DFT results

According to r²SCAN+U with independent particles and HSE06's gap, at long wavelengths, Ba₂Fe₂As₄O₁₁ (I4/mcm) (gap: HSE06, wavelength: 589, thickness: 500) has a long-wavelength refractive index (IPA) of 1.94 and a long-wavelength birefringence in the independent-particle approximation of 0.014.
According to r²SCAN, CaInBr₃ (Cmcm) has a volumetric mass density of 4.00 g cm⁻³, an energy relative to competing phases of -2 meV/atom and an atomization energy per atom of 3.39 eV/atom.
According to Boltzmann equation in r²SCAN, with Te's mass set to 79, Cu₂ZnSiTe₃S (Cm) (temperature: 300, mass of: Te, mass: 79.0) has a wave-like tunneling fraction of the lattice thermal conductivity at 300 K from the Boltzmann transport equation in r2SCAN with the mass of one element altered of 1.50 %, a four-phonon contribution to the total scattering rate of heat-carrying phonons at 300 K with one element's mass modified (BTE, r2SCAN) of 9.5 %, a phonon mean free path at 50% cumulative lattice thermal conductivity at 300 K (BTE, r2SCAN, one element's mass changed) of 214.4 nm, a BTE-calculated LTC along the a axis at 300 K using r2SCAN with one element assigned a different mass of 5.55 W/mK, a b-axis lattice thermal conductivity at 300 K (BTE, r2SCAN) with the atomic mass of one element changed of 5.88 W/mK and a κL along c at 300 K (r2SCAN BTE, mass of one atomic species changed) of 5.75 W/mK.
According to DD-r²SCANH with spin-orbit coupling, Pb2SnO4 (P42/mbc) has a DD-r2SCANH minimum direct gap minus fundamental gap of 0.06 eV.
According to Boltzmann equation in r²SCAN+rVV10, with Sb's mass set to 74.9, BaCaMgSb₂ (Cmc2₁) (temperature: 300, mass of: Sb, mass: 74.9) has an average lattice thermal conductivity at 300 K (BTE, r2SCAN) with the atomic mass of one element changed of 2.04 W/mK, a lattice thermal conductivity along the most conductive direction at 300 K (BTE, r2SCAN, atomic mass of one element changed) of 2.55 W/mK, a smallest principal component of the lattice thermal conductivity tensor at 300 K from the Boltzmann transport equation with r²SCAN and a modified mass for one element of 1.77 W/mK, a κ_lat anisotropy ratio (max/min) at 300 K from the r2SCAN phonon BTE with mass substitution on a single element of 1.43, an orientationally averaged lattice thermal conductivity κl at 300 K with monoisotopic elements and mass substitution on one species (Peierls–Boltzmann equation, r2SCAN) of 2.06 W/mK and a mean fractional linewidth ⟨Γ/ω⟩ at T = 300 K from the phonon BTE (r2SCAN, one element assigned a different mass) of 1.46 %.
According to r²SCAN, Sb4Te3Se3 (Cm) has an ion-clamped dielectric constant (r²SCAN) of 28.07.
As measured, Co2TiAl (Fm-3m) has a saturation moment per atom of 0.175 μB (L2_1). At the r²SCAN level, Heusler Co₂TiAl shows a magnetization M of 0.00 Bohr magnetons per atom.
At the HSE06 level, cesium perbromate (I4₁/amd) shows a calculated minimum direct energy gap of 5.61 eV.
At the Boltzmann equation in the hybrid HSE06 level, BaZnGeSe₄ (Ama2) shows a relative coherence contribution to the lattice thermal conductivity at 300 K (BTE, HSE06) of 6.11 %, a ratio of κL along the most conductive direction to that along the least conductive at 300 K (Boltzmann transport, HSE06) of 2.42, a lattice contribution to the thermal conductivity at 300 K, minimized over direction (Boltzmann equation, HSE06 hybrid functional) of 1.04 W/mK, an average phonon linewidth as a percentage of frequency at 300 K from a BTE calculation at the HSE06 level of 1.98 %, a direction-averaged lattice thermal conductivity κ_lat at 300 K from the HSE06 phonon BTE of 1.55 W/mK and an isotropically averaged κph for 20 nm grains at 300 K at the HSE06 level of 0.778 W/mK.
According to r²SCAN+U, α-quartz BeF2 (P3121) has a calculated E_gap of 9.43 eV.
According to r²SCAN, YHf₂N₃(112) (I4/mmm) has a specific surface energy of 1.74 J m-2.
At the Boltzmann equation in the hybrid HSE06 level, Zn3WN4 (Pmn21) shows a relative coherence contribution to the lattice thermal conductivity at 300 K (BTE, HSE06) of 0.50 %, a ratio of κL along the most conductive direction to that along the least conductive at 300 K (Boltzmann transport, HSE06) of 1.24, a lattice contribution to the thermal conductivity at 300 K, minimized over direction (Boltzmann equation, HSE06 hybrid functional) of 33.01 W/mK, an average phonon linewidth as a percentage of frequency at 300 K from a BTE calculation at the HSE06 level of 0.66 %, a direction-averaged lattice thermal conductivity κ_lat at 300 K from the HSE06 phonon BTE of 36.79 W/mK and an isotropically averaged κph for 50 nm grains at 300 K at the HSE06 level of 10.0 W/mK.
At the r²SCAN+rVV10 level, dysprosium formate (R3m) shows a volumetric mass density of 4.10 g cm⁻³ and an energy relative to competing phases of 117 meV/atom.
According to r²SCAN, Cu₂InS₃(010) (Cc) has a work function φ of 5.67 eV.
At the r²SCAN level, Mn₂ScO₆ (P3̄1m) shows a volume per atom of 10.2 A^3/atom.
According to r²SCAN, MgZr₅N₆ (C2/m) has a bulk elastic modulus of 245 GPa.
According to HSE06, Al₂Te₄O₁₁ (Pc) (remark: without LO-TO splitting) has a highest optical phonon frequency at Γ of 858 cm^-1.
According to r²SCAN, CaTaB₄ (P6/mmm) has a bulk elastic modulus of 200 GPa.
At the HSE06 level, zinc silicate-II (temperature: 300) shows a BTE-calculated κ_latt in the direction of easiest heat flow at 300 K (DFT-HSE06) of 12.85 W/mK, a κL,avg (300 K, isotopically pure, BTE, HSE06) of 12.79 W/mK, a relative contribution of four-phonon processes to the scattering of heat-carrying modes at 300 K, from the Boltzmann transport equation with HSE06 of 5.7 %, a phonon mean free path at 50% cumulative lattice thermal conductivity at 300 K (BTE, HSE06) of 105.2 nm, a κ_lat (a axis, 300 K, HSE06 BTE) of 12.29 W/mK and a κL along b at 300 K (BTE, HSE06) of 12.29 W/mK.
When Cu3NbSe4 (P-43m) is measured, the smallest direct gap is 2.45 eV (powder, optical absorption). At the HSE06 level, sulvanite copper niobium selenide (P4̄3m) shows a calculated minimum direct energy gap of 2.71 eV.
At the HSE06+D3 level, BaSnTeO6 (P312) shows a volume per atom of 15.4 A^3/atom.
At the r²SCAN+U level, Ruddlesden–Popper Ca₃Mn₂O₇ (Cmc2₁) shows a phonon mean free path at 50% cumulative lattice thermal conductivity at 300 K (BTE, r2SCAN+U) of 39.3 nm and a Γ_4ph/Γ_total of heat-carrying phonons at 300 K (r2SCAN+U, BTE) of 9.3 %.
At the r²SCAN+U level, fresnoite-type Ba₂VSi₂O₈ shows a volumetric mass density of 4.47 g cm⁻³ and an energy relative to competing phases of -11 meV/atom.
According to r²SCAN, CuHgInTe₃ (C222₁) has a calculated minimum direct energy gap of 0.10 eV.
According to HSE06, Cd₂OS (I4̄2d) has a magnetization M of 0.00 Bohr magnetons per atom.
According to r²SCAN, Y₃Co₃Ga₈(012) (Immm) has a work function φ of 3.67 eV.
Experimentally, KNaLaNbO5 (P4/nmm) has a volume of 15.55 Å³/atom (diffraction). At the HSE06 level, KNaLaNbO5 (P4/nmm) shows a volume per atom of 15.5 A^3/atom.
According to r²SCAN, Rb₃FeO₃ (C2/m) has a modulus of rigidity (G) of 16 GPa and a Young's modulus of elasticity of 41 GPa.
According to r²SCAN, the (001) surface of NaLaMgWO6 (C2/m) has a valence band maximum below the vacuum level of 5.67 eV.
According to HSE06, BaAs₈ (P1̄) has a calculated minimum direct energy gap of 1.35 eV.
According to r²SCAN+rVV10, Ge₂AsTe₆ (C2/c) has a modulus of rigidity (G) of 14 GPa and a Young's modulus of elasticity of 37 GPa.
According to r²SCAN, URuSb (P6̄2m) has a volume per atom of 21.1 A^3/atom.